DFT results

With DFT-PBEsol, we obtain for alpha-germanium(II) telluride(11-20) surface (d_slab = 16.6 Å) a calculated Eg (direct) of 0.595 eV. Calculations on baddeleyite-type NbNO(001) surface (d_slab = 5.1 Å) with PBE0@PBE yield a calculated Eg (direct) of 3.761 eV. In the lab, NbNO (P21/c) shows a band gap of 2.1 eV (film). With DFT-PBEsol, we obtain for zinc-blende cadmium(II) selenide(110) surface (F-43m) (d_slab = 8.6 Å) a calculated Eg (direct) of 1.353 eV. In the lab, bulk CdSe (zincblende, F-43m) shows a band gap of 1.7 eV (300 K). With HSEsol, we obtain for barium zinc oxysulfide(100) surface (Cmcm) (d_slab = 3.9 Å) a calculated Eg (direct) of 3.783 eV. With DFT-PBEsol, we obtain for the (101) surface of Hf2N2O (I4/mmm) (7.4 Å film) a calculated Eg (direct) of 3.014 eV. Calculations on lithium scandium oxide(001) surface (P41212) (d_slab = 8.2 Å) with DFT (r2SCAN) yield a calculated Eg (direct) of 3.938 eV. With DFT (LDA), we obtain for a two-dimensional crystal of Sb2SSeTe (R3m) (3 ML) a calculated Eg (direct) of 0.181 eV. Calculations on the (11-20) surface of CaGaGeH (P3m1) (6.2 Å film) with PBE0@PBE yield a calculated Eg (direct) of 1.588 eV.